DFT results

OFR2 gives orthorhombic CNNbW (Pmn2₁, #31) a computed energy gap of 0.00 eV.
DFT-PBEsol predicts that hexagonal GeIr₃Pt₃Si₂ (P6̄2m, #189) has an average volume per atom of 14.4 Å³/atom.
DFT-r2SCAN gives orthorhombic CrTi₇ (Cmmm, #65) a density of 4.877 g cm⁻³, a nearest-neighbor distance averaged over all atoms of 2.666 Å, an a-axis length of 6.713 Å, a unit-cell edge length b of 12.76 Å, a unit-cell edge length c of 3.076 Å and a Ti-site bond distance averaged over the first neighbor shell of 2.979 Å.
DFT-r2SCAN predicts that LaAlCO (P63mc) has a computed smallest direct gap of 1.787 eV.
DFT-PBEsol gives rhombohedral ordered InP₀.₈₇₅As₀.₁₂₅ (R3m, #160) a Debye characteristic temperature from elastic data of 285.9 K.
DFT-PBEsol predicts that tetragonal Cu₂NiO₂Se₂Sr₂ (I4/mmm, #139) (remark: without LO-TO splitting) has a maximum zone-center phonon frequency (no LO-TO splitting) of 508 cm-1.
DFT-r2SCAN gives monoclinic FrGaS₂ (C2/c, #15) an a-axis length of 7.585 Å, a unit-cell edge length b of 12.60 Å, a unit-cell edge length c of 5.947 Å, a density of 4.521 g cm⁻³, a nearest-neighbor distance averaged over all atoms of 2.657 Å and a conventional-cell β of 112.7 degrees.
MS-PBEl gives LaAuGa2 (R-3m) (+3% biaxial strain in the (0001) plane, other dimensions held) a computed energy gap of 0.00 eV.
DFT-PBEsol gives SrCaAu2Ga2 (P-3m1) (+1.5% uniaxial strain along [1-100], other dimensions held) a density of states within about 0.2 eV of the Fermi energy of 0.532 states/eV per atom, a strain energy E_s of 2.095 meV/atom and a uniaxial normal stress (compression negative) of 1.949 GPa.
OFR2 predicts that SrRu2Si2 (I4/mmm) has a heat of formation of -0.67 eV atom⁻¹.
optB88-vdW gives orthorhombic ordered Cs₀.₂₅Rb₀.₇₅Sr₀.₅Ca₀.₅As (Fmm2, #42) (at 1.5 GPa) a computed smallest direct gap of 1.323 eV.
DFT-PBEsol predicts that monoclinic ordered In₀.₇₅Ga₀.₂₅Te₀.₂₅S₀.₇₅ (Pm, #6) (+1.5% biaxial strain in the (001) plane, other dimensions held) (remark: doubtful) has a static dielectric constant κ of 23.2.
DFT (LDA) predicts that tetragonal CuIr₂Ta (P4/mmm, #123) has a density of states within about 0.2 eV of the Fermi energy of 0.184 states/eV per atom and a mean magnitude of the group velocity on the Fermi surface of 5.758 10⁵ m/s.
Experimentally, unstrained PtAl2 (Fm-3m) has a volume of 17.20 Å³/atom (diffraction). TPSS predicts that CaF2-type platinum dialuminide (-1.2% uniaxial strain along [111]) has an average volume per atom of 17.3 Å³/atom.
DFT-PBEsol gives Zr3ScCd4 (I4mm) an elastic modulus C33 of 115.1 GPa, an elastic modulus C44 of 65.17 GPa, a Poisson's ratio (Voigt–Reuss–Hill average) of 0.302, a longitudinal wave velocity of the polycrystalline aggregate of 4.269 km/s, a transverse acoustic velocity v_T in polycrystalline form of 2.272 km/s and a Debye characteristic temperature from elastic data of 273.1 K.
Hartree-Fock gives Al3P2As (I-4m2) an average volume per atom of 21.8 Å³/atom.